Q: What does PBEsol give for monoclinic scandium aluminate (ScAlO3) (C2/m, monoclinic) (-2.25% uniaxial strain along [100])?
A: The a-axis length is 12.31 angstrom, the lattice parameter b is 3.136 angstrom, the lattice parameter c is 5.871 angstrom, the D_calc is 3.591 g/cm^3, the mean NN distance is 1.829 angstrom and the minimum distance from O to its nearest neighbors is 1.764 angstrom.
In the lab, unstrained ScAlO3 (perovskite, Pnma) shows a density of 4.28 g/cm³.

Q: What does r2SCAN give for hexagonal Cr3Pt (P63/mmc, hexagonal)?
A: The a-axis length is 5.371 angstrom, the lattice parameter c is 4.017 angstrom, the D_calc is 11.62 g/cm^3, the mean NN distance is 2.455 angstrom and the shortest Pt nearest-neighbor distance is 2.644 angstrom.

Q: What does PBE give for Tm3Co11B4 (P6/mmm)?
A: The a-axis length is 4.988 angstrom and the lattice parameter c is 9.723 angstrom.
Experiment gives it a = 5.004 Å (Ce3Co11B4 type, 298 K).

Task: estimate the PBEsol result for GeSiN2O (Cc).
Answer: a-axis length 9.142 angstrom, lattice parameter b 5.646 angstrom, lattice parameter c 4.991 angstrom, D_calc 3.732 g/cm^3, mean NN distance 1.698 angstrom and β (conventional cell) 90.71 deg

Task: estimate the r2SCAN result for tetragonal Ba2Cu3LuO6 (P4/mmm, tetragonal).
Answer: a-axis length 3.823 angstrom, lattice parameter c 11.93 angstrom, D_calc 7.014 g/cm^3, mean NN distance 2.065 angstrom, minimum distance from Cu to its nearest neighbors 1.796 angstrom and longest Cu–neighbour distance in the first coordination sphere 1.919 angstrom
Measurements on Ba2Cu3LuO6 (P4/mmm) find a = 3.84, c = 11.841 Å (diffraction).

Task: estimate the PBEsol result for monoclinic AlN4Sc2Y (Cm, monoclinic) (+1% biaxial strain in the (001) plane).
Answer: a-axis length 10.62 angstrom, lattice parameter b 3.196 angstrom, lattice parameter c 5.503 angstrom, D_calc 4.723 g/cm^3, mean NN distance 2.191 angstrom and minimum distance from Sc to its nearest neighbors 2.160 angstrom

Task: estimate the PBE result for orthorhombic cesium niobate (CsNbO3) (Amm2, orthorhombic).
Answer: a-axis length 3.653 angstrom, lattice parameter b 7.209 angstrom, lattice parameter c 7.332 angstrom, D_calc 4.710 g/cm^3, mean NN distance 2.091 angstrom and shortest Nb nearest-neighbor distance 1.792 angstrom

Task: estimate the PBEsol result for trigonal As2GaIn2Sb (P3m1, trigonal) (-0.8% uniaxial strain along [0001]).
Answer: a-axis length 4.318 angstrom, lattice parameter c 10.55 angstrom, D_calc 5.568 g/cm^3, mean NN distance 2.610 angstrom, minimum distance from As to its nearest neighbors 2.583 angstrom and longest As–neighbour distance in the first coordination sphere 2.639 angstrom

Task: estimate the PBEsol result for Hf4C3N (R-3m).
Answer: a-axis length 3.242 angstrom, lattice parameter c 31.68 angstrom, D_calc 13.20 g/cm^3, mean NN distance 2.268 angstrom, minimum distance from C to its nearest neighbors 2.245 angstrom and longest C–neighbour distance in the first coordination sphere 2.327 angstrom

Q: What does PBEsol give for trigonal CrMo7N8 (P3m1, trigonal) (+3.6% biaxial strain in the (0001) plane)?
A: The a-axis length is 5.856 angstrom, the lattice parameter c is 5.434 angstrom, the D_calc is 8.599 g/cm^3, the mean NN distance is 2.112 angstrom, the minimum distance from Cr to its nearest neighbors is 2.052 angstrom and the longest Cr–neighbour distance in the first coordination sphere is 2.195 angstrom.

Q: What does PBEsol give for rhombohedral Ba2ClCuO2 (R-3m, rhombohedral) (+2% biaxial strain in the (0001) plane)?
A: The a-axis length is 4.317 angstrom, the lattice parameter c is 27.55 angstrom, the D_calc is 4.544 g/cm^3, the mean NN distance is 2.302 angstrom, the minimum distance from Cl to its nearest neighbors is 3.297 angstrom and the longest Cl–neighbour distance in the first coordination sphere is 3.297 angstrom.
Experiment gives unstrained Ba2ClCuO2 (R-3m) a = 4.264, c = 28.57 Å (diffraction).

Q: What does PBE give for SrCeO3 (P3m1) (+1.6% biaxial strain in the (0001) plane)?
A: The a-axis length is 3.923 angstrom, the lattice parameter c is 5.980 angstrom, the D_calc is 5.743 g/cm^3, the mean NN distance is 2.317 angstrom, the minimum distance from Sr to its nearest neighbors is 2.434 angstrom and the longest Sr–neighbour distance in the first coordination sphere is 2.840 angstrom.
Measurements on unstrained SrCeO3 (orthorhombic perovskite, Pnma) find a density of 5.81 g/cm³ (298 K, theoretical density from lattice parameters, X-ray diffraction).

Task: estimate the PBEsol result for tetragonal yttrium tantalate (YTaO4) (P-4m2, tetragonal) (at 12 GPa).
Answer: a-axis length 3.504 angstrom, lattice parameter c 5.182 angstrom, D_calc 8.716 g/cm^3, mean NN distance 2.092 angstrom, minimum distance from Ta to its nearest neighbors 2.026 angstrom and longest Ta–neighbour distance in the first coordination sphere 2.199 angstrom
Experiment gives YTaO4 (phase not stated) at ambient pressure a density of 7.5 g/cm³ (Nb-activated phosphor).

Q: What does PBE give for monoclinic GaO3Sc (C2/m, monoclinic) (+1.2% biaxial strain in the (010) plane)?
A: The a-axis length is 13.13 angstrom, the lattice parameter b is 3.177 angstrom, the lattice parameter c is 6.085 angstrom, the D_calc is 4.358 g/cm^3, the mean NN distance is 1.918 angstrom and the minimum distance from Ga to its nearest neighbors is 1.870 angstrom.

Task: estimate the PBE result for tetragonal GeSiW (I4mm, tetragonal) (-1.2% uniaxial strain along [110]).
Answer: a-axis length 3.269 angstrom, lattice parameter c 8.103 angstrom, D_calc 10.92 g/cm^3, mean NN distance 2.637 angstrom, minimum distance from Ge to its nearest neighbors 2.655 angstrom and longest Ge–neighbour distance in the first coordination sphere 2.714 angstrom

Task: estimate the PBE result for triclinic Al3AsGa3P5 (P1, triclinic) (at 1 GPa).
Answer: a-axis length 5.522 angstrom, lattice parameter b 6.758 angstrom, lattice parameter c 7.806 angstrom, D_calc 3.422 g/cm^3, mean NN distance 2.379 angstrom and minimum distance from Al to its nearest neighbors 2.370 angstrom

Q: What does PBE give for monoclinic AsBiIn3P (Pm, monoclinic)?
A: The a-axis length is 7.776 angstrom, the lattice parameter b is 4.455 angstrom, the lattice parameter c is 11.00 angstrom, the D_calc is 5.747 g/cm^3, the mean NN distance is 2.681 angstrom and the β (conventional cell) is 90.34 deg.

Q: What does r2SCAN give for trigonal HfN3TiV (P3m1, trigonal) (at 16 GPa)?
A: The a-axis length is 3.013 angstrom, the lattice parameter c is 7.225 angstrom, the D_calc is 9.336 g/cm^3, the mean NN distance is 2.098 angstrom, the minimum distance from Hf to its nearest neighbors is 2.157 angstrom and the longest Hf–neighbour distance in the first coordination sphere is 2.180 angstrom.

Task: estimate the PBE+D3(BJ) result for monoclinic PtS4W (P2/m, monoclinic).
Answer: a-axis length 5.205 angstrom, lattice parameter b 3.395 angstrom, lattice parameter c 6.216 angstrom, D_calc 7.671 g/cm^3, mean NN distance 2.402 angstrom and β (conventional cell) 91.71 deg

Task: estimate the r2SCAN result for Zn2SSe (P-4m2).
Answer: a-axis length 3.904 angstrom, lattice parameter c 5.532 angstrom, D_calc 4.761 g/cm^3, mean NN distance 2.373 angstrom, minimum distance from Se to its nearest neighbors 2.434 angstrom and longest Se–neighbour distance in the first coordination sphere 2.434 angstrom

Q: What does PBEsol give for δ-AuSn (P63/mmc)?
A: The a-axis length is 4.336 angstrom, the lattice parameter c is 5.539 angstrom, the D_calc is 11.63 g/cm^3 and the mean NN distance is 2.815 angstrom.
As measured, it has a = 4.323, c = 5.517 Å (δ) and a density of 11700 kg/m³ (δ).

Task: estimate the PBEsol result for tetragonal HZO (HfZrO4) (P-4m2, tetragonal).
Answer: a-axis length 3.569 angstrom, lattice parameter c 5.154 angstrom, D_calc 8.440 g/cm^3, mean NN distance 2.067 angstrom, minimum distance from Hf to its nearest neighbors 2.062 angstrom and longest Hf–neighbour distance in the first coordination sphere 2.062 angstrom

Task: estimate the PBEsol result for monoclinic CuIn2Sn (C2/m, monoclinic).
Answer: a-axis length 5.729 angstrom, lattice parameter b 3.328 angstrom, lattice parameter c 9.498 angstrom, D_calc 7.853 g/cm^3, mean NN distance 2.799 angstrom and β (conventional cell) 105.8 deg

Task: estimate the PBE result for trigonal HfN6Ti3Zr2 (P3m1, trigonal) (+0.5% biaxial strain in the (11-20) plane).
Answer: a-axis length 3.143 angstrom, lattice parameter c 15.34 angstrom, D_calc 7.478 g/cm^3, mean NN distance 2.193 angstrom, minimum distance from Hf to its nearest neighbors 2.227 angstrom and longest Hf–neighbour distance in the first coordination sphere 2.235 angstrom

Task: estimate the PBE result for tetragonal Al5CuMoW (P4/mmm, tetragonal) (+0.8% biaxial strain in the (001) plane).
Answer: a-axis length 3.805 angstrom, lattice parameter c 8.258 angstrom, D_calc 6.643 g/cm^3, mean NN distance 2.690 angstrom, minimum distance from W to its nearest neighbors 2.690 angstrom and longest W–neighbour distance in the first coordination sphere 2.739 angstrom

Task: estimate the PBEsol result for orthorhombic Al2GaInSb4 (Pmm2, orthorhombic).
Answer: a-axis length 4.410 angstrom, lattice parameter b 8.837 angstrom, lattice parameter c 6.232 angstrom, D_calc 4.961 g/cm^3 and mean NN distance 2.676 angstrom

Q: What does PBE give for cubic nickel germanide (NiGe) (Pm-3m, cubic)?
A: The a-axis length is 2.977 angstrom, the D_calc is 8.265 g/cm^3, the mean NN distance is 2.578 angstrom and the shortest Ni nearest-neighbor distance is 2.578 angstrom.

Q: What does PBEsol give for trigonal CdHgTe2 (P3m1, trigonal) (-0.5% uniaxial strain along [11-20])?
A: The a-axis length is 4.596 angstrom, the lattice parameter c is 7.532 angstrom, the D_calc is 6.874 g/cm^3, the mean NN distance is 2.812 angstrom, the minimum distance from Te to its nearest neighbors is 2.808 angstrom and the longest Te–neighbour distance in the first coordination sphere is 2.822 angstrom.

Q: What does PBEsol give for ScTaB2 (Pmn21) (+1.5% biaxial strain in the (010) plane)?
A: The a-axis length is 3.182 angstrom, the lattice parameter b is 6.381 angstrom, the lattice parameter c is 4.774 angstrom, the D_calc is 8.480 g/cm^3, the mean NN distance is 2.154 angstrom and the minimum distance from Ta to its nearest neighbors is 2.380 angstrom.

Task: estimate the PBE result for hexagonal MoRu6W (P-6m2, hexagonal) (+2% uniaxial strain along [0001]).
Answer: a-axis length 5.474 angstrom, lattice parameter c 4.448 angstrom, D_calc 12.75 g/cm^3, mean NN distance 2.728 angstrom, minimum distance from Mo to its nearest neighbors 2.728 angstrom and longest Mo–neighbour distance in the first coordination sphere 2.737 angstrom

Task: estimate the PBEsol result for a 2D form of BrClN2Zr2.
Answer: a-axis length 3.608 angstrom, mean NN distance 2.353 angstrom and out-of-plane distance between the outermost atoms 6.343 angstrom

Task: estimate the PBE+U result for orthorhombic HgMn2O4 (Fddd, orthorhombic).
Answer: a-axis length 8.389 angstrom, lattice parameter b 8.486 angstrom and lattice parameter c 10.11 angstrom